Simulation summary

crystal & symmetry & case & method & remark & computed smallest direct gap [eV] & observed \\
\hline
Sn2Ge2Se3Te & Pm, no. 6 & +3.38% shear deformation between [010] and [001] & HSE06@PBE & doubtful: the k-points may have missed a band edge, or a crossing of bands & 1.125 & - \\
Ge2ZrTiO6 & R3m & +2.4% uniaxial strain along [0001] & GGA-PBEsol & - & 2.608 & - \\
ordered W0.5Mo0.5Te2 & P-6m2, no. 187 & at a pressure of 4 GPa & GW (G0W0 from PBEsol) & - & 1.094 & - \\
willemite-II Si3N4 & I-43d & - & HSE06@PBE & - & 5.731 & Si3N4 (c (cubic), Fd-3m): band gap = 4.8 eV \\
Bi2S3 & - & sheet & PBE0@PBE & - & 2.658 & - \\
rock salt PbSe & Fm-3m, no. 225 & -0.8% (001) biaxial strain & HSE & - & 0.831 & unstrained PbSe (rocksalt, Fm-3m): smallest direct gap = 0.29 eV (300 K, direct) \\
alpha-cristobalite GeO2 & - & +1.2% (001) biaxial strain & DFT-LDA & - & 3.630 & unstrained GeO2 (rutile, P42/mnm): band gap = 4.68 eV (10 K, optical absorption) \\
Sb2O3 & Pccn & - & PBE0 & - & 3.672 & optical gap = 3.3 eV (orthorhombic) \\
NaLaZr2O6 & Fm-3m, no. 225 & - & GGA-PBEsol & - & 2.764 & - \\
wurtzite MgO & - & +2.25% (0001) biaxial strain & HSE03 & - & 4.492 & unstrained MgO (Fm-3m): band gap = 7.8 eV \\
Ag2SnF6 & P-31m & - & GGA-PBEsol & - & 0.798 & - \\
tetragonal K2SnBr6 & - & - & HSE & - & 2.590 & - \\
Cu10Hg2Sb4S13 & I-42m, no. 121 & - & GGA-PBE & doubtful: the gap is so narrow that the bands may be crossed or inverted & 0.233 & - \\
SnO & Cmc21, no. 36 & - & GLLB-SC & - & 2.850 & SnO (P4/nmm): smallest direct gap = 2.27 eV \\
wurtzite ZnS & P63mc, no. 186 & -1.5% (0001) biaxial strain, out-of-plane dimension fixed & HSE06@PBE & - & 3.320 & unstrained ZnS (2H, P63mc): band gap = 3.91 eV (2 K, gap at Gamma) \\
Sn3SiGe5C9 & P31m, no. 157 & +2% (0001) biaxial strain & DFT-LDA & - & 1.906 & - \\
Ga3AlP3As & Amm2, no. 38 & uniaxial strain ∥ [100]: +2.4% & RPBE+D3 & - & 1.230 & - \\
cooperite (PtS) & - & +1.5% (100) biaxial strain, out-of-plane dimension fixed & GW (G0W0 from PBE) & - & 1.097 & unstrained PtS (P42/mmc): optical gap = 1.4 eV (at an unstated temperature, by diffuse reflectance) \\
NbNO & I41md, no. 109 & - & LAK & - & 1.962 & NbNO (P21/c): band gap = 2.1 eV (film) \\
elpasolite K2NaAlF6 & - & +2% (110) biaxial strain & HSE06@PBE & - & 9.199 & - \\
KCl & - & - & GGA-PBE & - & 5.199 & band gap = 8.4 eV (rocksalt) \\
CdZn3O4 & Amm2 & - & HSE06@PBE & - & 1.753 & CdZn3O4 (alloy, P63mc): band gap = 2.46 eV (film, near-band-edge luminescence) \\
Ta3VO10 & P4mm, no. 99 & - & TPSS & - & 0.285 & - \\
AuSi2N3 & Cmc21, no. 36 & +2.4% (100) biaxial strain & HSE06@PBE & - & 2.845 & - \\
Pb2ZrHfO6 & I4mm, no. 107 & - & PW91 & - & 2.656 & - \\
HfSe2 & - & nanosheet & HSE & - & 2.237 & - \\
AuCu5Cl6 & P3m1 & - & DFT-LDA & - & 0.370 & - \\
In6Se7 & P21/m, no. 11 & uniaxial strain ∥ [100]: +2% & GGA-PBE & doubtful: the gap is so narrow that the bands may be crossed or inverted & 0.160 & unstrained In6Se7 (P21/m): smallest direct gap = 0.81 eV (20 K, microthermoreflectance) \\
Cd3SeTe2 & Imm2 & - & DFT-LDA & - & 0.189 & - \\
ordered AlSe0.5S0.5 & - & nanosheet, ε_biax = +1.5% in plane & RPBE & - & 2.197 & - \\
ZrSnS4 & - & sheet, +0.8% uniaxial strain in its plane, at right angles to a shortest lattice vector & GGA-PBEsol & - & 0.832 & - \\
AlGaHfMoO8 & Cm, no. 8 & -2.4% (010) biaxial strain & HSE06@PBE & - & 3.830 & - \\